First-principles data

- Bi₂Cs₃SnTl₃ (#31): PBE net magnetic moment μ 0.00 μB/atom
- Al₁₇Mo₄S₃₂ (#160), compare: mixture: PBEsol against the same mixture energy above the competing phase assemblage at the GGA-PBEsol level -26 meV atom⁻¹
- CuFe₂O₅Sr (#63): r2SCAN+U net magnetic moment μ 0.00 μB/atom
- MnO₃Pb (#62): r²SCAN mean atomic volume 13.0 Å^3/atom
- Mo5B2P (I4/mcm): r²SCAN density ρ 8.94 g/cm^3, energy relative to the most stable decomposition products 1 meV atom⁻¹, atomization energy per atom 5.93 eV per atom, DOS at the Fermi level 0.60 per eV per atom
- ordered CsAgBr₀.₅Cl₂.₅ (#107): HSEsol theoretical energy gap 0.21 eV
- GaIrS₃ (#36): HSE06 theoretical minimum direct energy gap 2.41 eV
- Cl₁₂Mn₅ (#2): r2SCAN+U formation energy -1.41 eV per atom
- LiMnN (#129): r²SCAN formation energy -0.54 eV per atom
- VBr3 (P-1): HSE06 HSE06 band gap 2.26 eV
- BrNZn₂ (#46): HSE06 theoretical minimum direct energy gap 2.98 eV, density ρ 5.05 g/cm^3; vs experiment: BrNZn2 (Pna21): band gap 3.28 eV
- Cs2K2AuBi (P-6m2): r2SCAN+rVV10 net magnetic moment μ 0.00 μB/atom
- Cu₃Mg₂Si (#166): PBE density ρ 5.13 g/cm^3, atomization energy per atom 3.24 eV per atom, DOS at the Fermi level 0.26 per eV per atom
- Cs₃NiO₆ (#2): r2SCAN+U mean atomic volume 22.6 Å^3/atom
- HoNa₂O₄Sc (#166): HSE06 (remark: 4f levels left out) theoretical energy gap 5.88 eV
- Cl₁₂FeLiW₃ (#149): r2SCAN+U+rVV10 (remark: the magnetic order is undecided) net magnetic moment μ 0.06 μB/atom
- Fe₂MnP₂ (#139): r²SCAN mean atomic volume 12.2 Å^3/atom
- ordered Cs₀.₅Na₀.₅Cu₃S₂ (#12): r²SCAN formation energy -0.53 eV per atom
- Ac₃Ge₄Pt₄ (#12): PBEsol mean atomic volume 22.1 Å^3/atom
- Cs₂Rh₃Te₄ (#69): PBE maximum magnetic moment on an individual atom 0.66 μ_B, saturation magnetisation μ_0M_s 0.00 T, absolute spin polarisation at the Fermi level 0.0 %, energy by which FM order is favored over the best competing order -1 meV per magnetic atom
- Cd₂LuO₆Ta (#146): r2SCANh theoretical energy gap 4.29 eV
- Li₄O₈Ti₃ (#5): r2SCAN+U formation energy -2.92 eV per atom
- CoHoIn₅ (#123): PBE mean atomic volume 22.5 Å^3/atom; vs experiment: volume 21.89 Å³/atom (diffraction)
- rhodochrosite (CMnO₃): r²SCAN density ρ 3.73 g/cm^3, energy relative to the most stable decomposition products -87 meV atom⁻¹, atomization energy per atom 5.61 eV per atom; vs experiment: density 3.7 g/cm³ (rhombohedral, single crystal)
- Ag₂P₂Si (#122): HSE06 theoretical energy gap 0.57 eV
- Au₃Dy₂In₂Pt (#160): PBE (remark: 4f moments left out) net magnetic moment μ 0.00 μB/atom
- Mg₄N₂Se (#166): r2SCANh formation energy -0.91 eV per atom
- MgSn3Br8 (R-3m): r2SCAN+rVV10 formation energy -0.99 eV per atom
- AlGd₂Ge₂ (#15): r²SCAN formation energy -0.79 eV per atom
- CoCs₃O₄ (#121): r²SCAN formation energy -1.33 eV per atom
- CsKPt₃Se₄ (#42): r²SCAN ε∞ (r2SCAN) 6.76
- CuNaS (#129): Slack's formula on r2SCAN+rVV10's elastic constants κL (Slack, 300 K) 5.5 W/m-K